First-principles data

CoPtSSe in P-6m2 was studied in PBE (remark: not the ground state), where its V/N equals 16 A^3/atom. Within PBEsol, Pb2FeTaO6 in Fm-3m (uniaxial strain ∥ [111]: +2%) (remark: not the ground state) is found to have a V/N of 13 A^3/atom. In the lab, BaGaBO3F2 (P63/m) shows a volume of 12.54 Å³/atom (diffraction). Within SevenNet-l3i5+D3(BJ) (machine-learned potential), BaGaBO3F2 in P63/m is found to have a V/N of 13 A^3/atom. ordered Si0.5Sn0.5 in Pm was studied in GFN1-xTB (tight binding), where its V/N equals 26 A^3/atom. In experiments on Ru2FeSn (Fm-3m), the volume is 14.91 Å³/atom (diffraction). Heusler Ru2FeSn was studied in MACE-MPA-0 (machine-learned potential), where its V/N equals 15 A^3/atom. Within PET-OMat-S (machine-learned potential), LiSi2N3 in Cmc21 is found to have a V/N of 10 A^3/atom. Measurements on NiF2 (P42/mnm) find a volume of 11.11 Å³/atom (diffraction). rutile NiF2 was studied in PBEsol, where its V/N equals 11 A^3/atom. Within PBEsol, CdNi2O4 in Fd-3m (ferromagnetic (001) planes stacked antiferromagnetically) is found to have a V/N of 11 A^3/atom. ordered Ga0.75Al0.25Sb in R3m (uniaxial strain ∥ [0001]: +1%) was studied in RPBE, where its V/N equals 32 A^3/atom. Measurements on unstrained V2O5 (Pmmn) find a volume of 12.91 Å³/atom (diffraction). Within PBE, α-V2O5 in Pmmn (-1.5% biaxial strain in the (100) plane) is found to have a V/N of 13 A^3/atom. Within PET-OMat-S+D3(BJ) (machine-learned potential), TlMgLaMoO6 in F-43m is found to have a V/N of 13 A^3/atom. RbK5Cl6 in C2/m (+1.5% biaxial strain in the (100) plane) was studied in PBEsol, where its V/N equals 32 A^3/atom. Within MACE-MPA-0 (machine-learned potential), InAlO3 in R3c is found to have a V/N of 11 A^3/atom. Ti2NbTa2C5 in R3m (uniaxial strain ∥ [0001]: -2%) was studied in MACE-MPA-0 (machine-learned potential), where its V/N equals 11 A^3/atom. Within PET-OMat-S (machine-learned potential), TaNbVN3 in P3m1 (uniaxial strain ∥ [0001]: -1.5%) is found to have a V/N of 10 A^3/atom. Within rev-vdW-DF2, WNb2ReS8 in Pmm2 ((001) biaxial strain, ε = -3%) is found to have a V/N of 17 A^3/atom. When MoP (P-6m2) is measured, the volume is 14.35 Å³/atom (diffraction). Within LDA, MoP in P-6m2 is found to have a V/N of 14 A^3/atom. Within PBE, Au3In3N2Sb2 in P4mm is found to have a V/N of 22 A^3/atom. Within MACE-MPA-0 (machine-learned potential), hexagonal BaZrSe3 is found to have a V/N of 30 A^3/atom. Within PBE, Sn3SSeTe in I4mm is found to have a V/N of 29 A^3/atom. Within PET-OMat-S (machine-learned potential), InAlN2 in R3m is found to have a V/N of 13 A^3/atom. ordered FeGe0.25Si0.75 in R3 was studied in SevenNet-l3i5 (machine-learned potential), where its V/N equals 11 A^3/atom. In2GaAlP4 in R3m was studied in GFN1-xTB (tight binding), where its V/N equals 24 A^3/atom. TiCoCuAl in P4mm was studied in PBEsol, where its V/N equals 13 A^3/atom.